Simulation summary

According to rigid-ion Morse (force field), O4 Si1 Ti1 (space group Cmmm) has a lowest optical-branch frequency at the BZ center (negative for an imaginary mode) of 38.79 cm^-1.
At the GLLB-SC level, Ge5 Si4 Sn1 (space group I-4) (+0.5% uniaxial strain along [001]) shows a CBM effective mass of 0.27 m_0.
According to Tersoff (force field), SiGe (space group Pm) (+0.8% uniaxial strain along [010]) has a V/N of 21.4 Å³/atom.
According to PBE, TiWO5 (space group Amm2) (-1.2% biaxial strain in the (010) plane) has a V/N of 13.1 Å³/atom.
At the HSE06@PBE level, Ag2 Ga1 In1 S4 (space group I-4) (+1.8% shear strain between [001] and [100]) shows a computed electronic band gap of 1.66 eV.
According to PBE, Na2CaNI (space group P4/mmm) (+3% uniaxial strain along [100], other dimensions held) has an E(ε) − E(0) of 2.959 meV/atom and a longitudinal stress in uniaxial tension (+) or compression (−) of 1.297 GPa.
At the LDA level, L12 FeNi3 shows a net spin moment of 1.19 μ_B/atom. Experimentally, it has a saturation moment per atom of 1.183 μB (magnetic induction).
According to PBE, HfTi2Ta2N5 (space group R3m) has a crystal density of 11.15 g/cm³, a ⟨d_NN⟩ of 2.181 Å, a unit-cell edge length a of 3.093 Å, a c of 38.07 Å and a mean bond length between the Ta site and its 6 nearest neighbours of 2.207 Å.
According to PBE, Al3 As5 Ga3 Sb1 (space group P3m1) (+3% biaxial strain in the (10-10) plane) has a computed electronic band gap of 0.00 eV.
At the WC level, As1 Ir1 P1 Pb1 (space group P3m1) shows an electronic DOS in a window of about ±0.2 eV centered on the Fermi energy of 0.478 states/eV per atom and an average Fermi velocity of 5.915 10⁵ m/s.
According to PBEsol, Li3 Nb1 S4 (space group P-43m) (+2.25% biaxial strain in the (001) plane, other dimensions held) (remark: without LO-TO splitting) has a top zone-centre optical mode of 479 cm^-1.
According to PBEsol, Hf1 O6 Zr2 (space group I4/mmm) (at 6 GPa) has a V/N of 10.5 Å³/atom.
According to SevenNet-l3i5 (machine-learned potential), C1 V1 W1 (space group P3m1) has an elastic modulus C44 of 100.6 GPa, a ν_H of 0.345, a polycrystalline P-wave velocity of 5.757 km s⁻¹, a transverse elastic wave velocity in the polycrystal of 2.798 km s⁻¹ and a Debye temperature from elastic wave velocities of 409.4 K.
At the PBE0 level, Ge3 N8 Si3 (space group R3) shows a computed electronic band gap of 5.41 eV.
At the LDA level, GeSiC2 (space group P3m1) shows a V/N of 10.9 Å³/atom.
According to HSE06@PBE, GeSiO4 (space group Cmmm) (-0.5% biaxial strain in the (100) plane) has a computed electronic band gap of 4.78 eV.
At the r2SCAN level, I3 Pb1 Tl1 (space group Pm-3m) shows a CBM effective mass of 0.17 m_0.
According to revPBE, α-cristobalite SiO2 has a ΔE relative to P213 of -2.17 meV/atom.
At the PBE level, AuZnP3 (space group C2/m) (-1.5% uniaxial strain along [100]) shows a computed electronic band gap of 0.00 eV.
According to PET-MAD-S 1.6 (machine-learned potential), Nb1 O4 Ru1 (space group Cmmm) has a V/N of 11.1 Å³/atom.
At the PW91 level, Zr2PbO3 (space group P-6m2) shows an electronic DOS in a window of about ±0.2 eV centered on the Fermi energy of 0.555 states/eV per atom.
At the r2SCAN level, InGa2Al2As5 (space group Cm) shows a computed direct band gap of 0.999 eV.
At the EAM (force field) level, Ni6 Ta1 W1 (space group P-6m2) (remark: without LO-TO splitting) shows a top zone-centre optical mode of 297 cm^-1.
At the PBE level, Hf6 N7 Zr1 (space group C2/m) (+2.4% biaxial strain in the (001) plane) shows an electronic DOS in a window of about ±0.4 eV centered on the Fermi energy of 0.332 states/eV per atom, an E(ε) − E(0) of 20.44 meV/atom and an average in-plane stress (tensile positive) of 11.39 GPa.
According to PBEsol, NiAs-type TiAs (space group P63/mmc) (+0.8% biaxial strain in the (0001) plane) has a lowest optical-branch frequency at the BZ center (negative for an imaginary mode) of 189.7 cm^-1.
According to r2SCAN, As6 Ga5 In1 (space group P3m1) (-1% uniaxial strain along [0001]) (remark: without LO-TO splitting) has a top zone-centre optical mode of 282 cm^-1.
At the PBEsol level, Ga3 In1 P4 (space group R3m) shows a CBM effective mass of 0.12 m_0.
According to vdW-DF, Mg1 O1 S1 (space group R3m) (+0.8% biaxial strain in the (0001) plane) has an E(ε) − E(0) of 0.692 meV/atom and an average in-plane stress (tensile positive) of 0.950 GPa.
According to RPBE, a two-dimensional (2D) nanosheet of C has a lowest optical-branch frequency at the BZ center (negative for an imaginary mode) of 824.7 cm^-1.
According to PBE0@PBE, HfSnO4 (space group P21/m) (P21/m order with 60% unlike pairs) has a computed electronic band gap of 5.45 eV.
At the PBEsol level, Hg1 Se1 Sn1 Te1 (space group P4/mmm) shows a V/N of 26.9 Å³/atom.
According to r2SCAN, Hf1 Se4 Zr1 (space group I-4m2) (-1.5% uniaxial strain along [001]) (remark: doubtful: the gap is so narrow that the bands may be crossed or inverted) has a computed electronic band gap of 0.14 eV.